First-principles data

Q: What does GFN1-xTB (tight binding) give for InAlP₂ (#156) (remark: without LO-TO splitting)?
A: The top optical phonon is 372 cm-1.

Q: What does DFT (PBEsol) give for CsCl-type BePd (remark: without LO-TO splitting)?
A: The top optical phonon is 382 cm-1.

Task: estimate the MACE-MPA-0 (machine-learned potential) result for GaBPSb (#156) (remark: without LO-TO splitting).
Answer: top optical phonon 432 cm-1

Task: estimate the DFT (PBE) result for BeZnS2 (P3m1) (remark: without LO-TO splitting).
Answer: top optical phonon 552 cm-1

Task: estimate the PET-OMAD-S (machine-learned potential) result for B20 PtGa (remark: without LO-TO splitting).
Answer: top optical phonon 223 cm-1

Task: estimate the DFT (PBEsol) result for CaPb₃ (#221) (remark: without LO-TO splitting).
Answer: top optical phonon 154 cm-1

Q: What does DFT (PBE) give for beta-SiC (P = 15 GPa) (remark: without LO-TO splitting)?
A: The top optical phonon is 852 cm-1.
Experiment gives SiC (3C (zinc blende), F-43m) at ambient pressure a highest zone-centre phonon of 797.5 cm⁻¹ (292 K, FTIR reflectance).

Q: What does DFT (PBEsol) give for hexagonal La2O2S (P-3m1) (remark: without LO-TO splitting)?
A: The top optical phonon is 404 cm-1.

Q: What does DFT (PBE) give for rock-salt ScAs (Fm-3m) (+2.4% biaxial strain in the (001) plane) (remark: without LO-TO splitting)?
A: The top optical phonon is 240 cm-1.

Task: estimate the DFT (r2SCAN) result for hexagonal close-packed Ti ((0001) biaxial strain, ε∥ = +1.6%, ε⊥ = 0) (remark: without LO-TO splitting).
Answer: top optical phonon 162 cm-1

Task: estimate the DFT (PBEsol) result for NaNCO (#160) (remark: without LO-TO splitting).
Answer: top optical phonon 2282 cm-1

Q: What does PET-OMat-S (machine-learned potential) give for WRuN (#129) (remark: without LO-TO splitting)?
A: The top optical phonon is 681 cm-1.

Task: estimate the DFT (PBEsol) result for CaMg2As2 (P-3m1) (remark: without LO-TO splitting).
Answer: top optical phonon 278 cm-1

Q: What does MEAM (force field) give for PtCu3 (Pm-3m) (+1.5% biaxial strain in the (111) plane, other dimensions held) (remark: without LO-TO splitting)?
A: The top optical phonon is 186 cm-1.

Q: What does DFT (PBE) give for zincblende SiGe (remark: without LO-TO splitting)?
A: The top optical phonon is 401 cm-1.
Measurements on Si0.5Ge0.5 (diamond-type random alloy, Fd-3m) find a highest zone-centre phonon of 490 cm⁻¹ (film, 300 K, Raman scattering).

Q: What does PET-OMAD-S (machine-learned potential) give for hexagonal diamond Si (remark: without LO-TO splitting)?
A: The top optical phonon is 500 cm-1.
When it is measured, the highest zone-centre phonon is 516 cm⁻¹ (4-layer polytype, powder, Raman at room temperature).

Q: What does SevenNet-l3i5 (machine-learned potential) give for CaCuO₂ (#123) (remark: without LO-TO splitting)?
A: The top optical phonon is 562 cm-1.
In experiments on CaCuO2 (infinite-layer, P4/mmm), the highest zone-centre phonon is 573 cm⁻¹ (film, 300 K, infrared reflectivity).

Task: estimate the DFT (PBEsol) result for LiMgAs (F-43m) (remark: without LO-TO splitting).
Answer: top optical phonon 321 cm-1

Task: estimate the DFT (r2SCAN) result for TaNb (#129) (remark: without LO-TO splitting).
Answer: top optical phonon 212 cm-1

Q: What does DFT (PBEsol) give for anatase TiO2 (I41/amd) (at 7.5 GPa) (remark: without LO-TO splitting)?
A: The top optical phonon is 648 cm-1.
Experiment gives TiO2 (anatase, I41/amd) at ambient pressure a highest zone-centre phonon of 639 cm⁻¹ (powder, Raman).

Q: What does DFT (PBEsol) give for zinc-blende InP (F-43m) (remark: without LO-TO splitting)?
A: The top optical phonon is 295 cm-1.
Experiment gives InP (F-43m) a highest zone-centre phonon of 304 cm⁻¹ (at room temperature, by Raman scattering, on a single crystal).

Task: estimate the PET-MAD-S 1.6 (machine-learned potential) result for In₂AlP₂Sb (#119) (remark: without LO-TO splitting).
Answer: top optical phonon 383 cm-1

Task: estimate the DFT (PBEsol) result for ScYN2 (P4/nmm) (remark: without LO-TO splitting).
Answer: top optical phonon 612 cm-1

Task: estimate the PET-OMAD-S (machine-learned potential) result for nickeline (NiAs) (P63/mmc) (remark: without LO-TO splitting).
Answer: top optical phonon 295 cm-1

Q: What does DFT (LDA) give for rocksalt YSe (#225) (remark: without LO-TO splitting)?
A: The top optical phonon is 220 cm-1.

Q: What does AM05 give for Al₂CGe (#194) (remark: without LO-TO splitting)?
A: The top optical phonon is 606 cm-1.

Task: estimate the rigid-ion Morse (force field) result for TiSiO4 (I-4m2) (remark: without LO-TO splitting).
Answer: top optical phonon 1057 cm-1

Q: What does PET-OMAD-S (machine-learned potential) give for rock-salt CsH (Fm-3m) (remark: without LO-TO splitting)?
A: The top optical phonon is 388 cm-1.

Task: estimate the DFT (r2SCAN) result for IrCu (P4/mmm) (remark: without LO-TO splitting).
Answer: top optical phonon 249 cm-1

Q: What does DFT (PBEsol) give for TaWSi (#156) (remark: without LO-TO splitting)?
A: The top optical phonon is 416 cm-1.

Q: What does DFT (PBE) give for InB₃N₄ (#215) (remark: without LO-TO splitting)?
A: The top optical phonon is 978 cm-1.

Task: estimate the DFT (LDA) result for rock-salt HfC (Fm-3m) (remark: without LO-TO splitting).
Answer: top optical phonon 460 cm-1